ZrPtSi (space group Pnma)
functional: PBEsol
G_VRH: 111.1 GPa
E_VRH: 281.2 GPa

Hf3Si3N8 (space group Pm, #6)
functional: MACE-MPA-0+D3(BJ) (machine-learned potential)
G_VRH: 33.30 GPa
E_VRH: 92.78 GPa
Poisson's ratio (Voigt–Reuss–Hill average): 0.393
longitudinal acoustic velocity (polycrystalline average): 5.353 km/s
polycrystalline shear wave velocity: 2.246 km/s
Debye characteristic temperature from elastic data: 320.4 K

PbFeCO2 (space group P4/mmm, #123)
functional: SevenNet-0 (machine-learned potential)
G_VRH: 35.14 GPa
E_VRH: 93.52 GPa
elastic stiffness constant C11: 131.4 GPa
elastic stiffness constant C12: 88.37 GPa
elastic stiffness constant C13: 67.03 GPa
elastic stiffness constant C33: 125.2 GPa

Ti3VC2N2 (space group R3m, #160)
functional: PET-OMAD-S (machine-learned potential)
G_VRH: 164.1 GPa
E_VRH: 407.1 GPa
elastic stiffness constant C11: 474.7 GPa
elastic stiffness constant C12: 144.3 GPa
elastic stiffness constant C13: 170.8 GPa
elastic stiffness constant C33: 434.4 GPa

carbon (C) (space group Fd-3m, #227)
functional: WC
G_VRH: 511.3 GPa
E_VRH: 1100 GPa
elastic stiffness constant C11: 1028 GPa
elastic stiffness constant C12: 134.4 GPa
elastic stiffness constant C44: 559.5 GPa
experiment: shear modulus 535.7 GPa (diamond), Young's modulus 1000 GPa (diamond, type IIa), C11 1079 GPa (diamond, single crystal, 298 K), C12 125 GPa (diamond, single crystal, 298 K, adiabatic), C44 578 GPa (single crystal, 300 K)

Sr2ZrSnO6 (space group Fm-3m, #225), lattice fixed to that of Ba2ZrSnO6
functional: MACE-MPA-0 (machine-learned potential)
G_VRH: 75.22 GPa
E_VRH: 186.0 GPa
elastic stiffness constant C11: 231.4 GPa
elastic stiffness constant C12: 60.84 GPa
elastic stiffness constant C44: 69.16 GPa
Poisson's ratio (Voigt–Reuss–Hill average): 0.237

NbWTaSi6 (space group I4mm)
functional: PET-OMat-S (machine-learned potential)
G_VRH: 131.2 GPa
E_VRH: 317.8 GPa
elastic stiffness constant C11: 278.5 GPa
elastic stiffness constant C12: 158.4 GPa
elastic stiffness constant C13: 92.79 GPa
elastic stiffness constant C33: 407.4 GPa

ZnHgSSe (space group R3m, #160)
functional: MACE-MPA-0 (machine-learned potential)
G_VRH: 19.18 GPa
E_VRH: 51.30 GPa
elastic stiffness constant C11: 80.95 GPa
elastic stiffness constant C12: 37.30 GPa
elastic stiffness constant C13: 33.41 GPa
elastic stiffness constant C33: 104.4 GPa

Ga3P2As (space group Imm2, #44), lattice fixed to that of In3P2As
functional: GFN1-xTB (tight binding)
G_VRH: 26.18 GPa
E_VRH: 59.86 GPa
Poisson's ratio (Voigt–Reuss–Hill average): 0.143
longitudinal acoustic velocity (polycrystalline average): 4.211 km/s
polycrystalline shear wave velocity: 2.717 km/s
Debye characteristic temperature from elastic data: 296.0 K

rocksalt vanadium nitride (space group Fm-3m, #225)
functional: GFN1-xTB (tight binding)
remark: doubtful: the cell's symmetry or starting geometry may have kept it from a lower structure
G_VRH: 45.42 GPa
E_VRH: 124.4 GPa
elastic stiffness constant C11: 210.8 GPa
elastic stiffness constant C12: 134.0 GPa
elastic stiffness constant C44: 50.78 GPa
experiment: shear modulus 142 GPa (NaCl type), Young's modulus 380 GPa (cubic, 298 K); VN (Fm-3m): C44 133 GPa (film, line-focus acoustic microscopy); VN (cubic, Fm-3m): C11 537 GPa (epitaxial single-crystal film on MgO(001), 2.6 um thick, SAW velocity directional variation), C12 142 GPa (epitaxial single-crystal film on MgO(001), 2.6 um thick, SAW velocity directional variation)

InGaNAs (space group R3m, #160)
functional: SevenNet-0 (machine-learned potential)
G_VRH: 8.29 GPa
E_VRH: 23.91 GPa
elastic stiffness constant C11: 75.96 GPa
elastic stiffness constant C12: 74.31 GPa
elastic stiffness constant C13: 53.40 GPa
elastic stiffness constant C33: 113.8 GPa

CsNaPb2Cl6 (space group P4/mmm, #123)
functional: PET-OMat-S+D3(BJ) (machine-learned potential)
G_VRH: 10.11 GPa
E_VRH: 25.99 GPa
elastic stiffness constant C11: 51.32 GPa
elastic stiffness constant C12: 7.09 GPa
elastic stiffness constant C13: 4.81 GPa
elastic stiffness constant C33: 46.44 GPa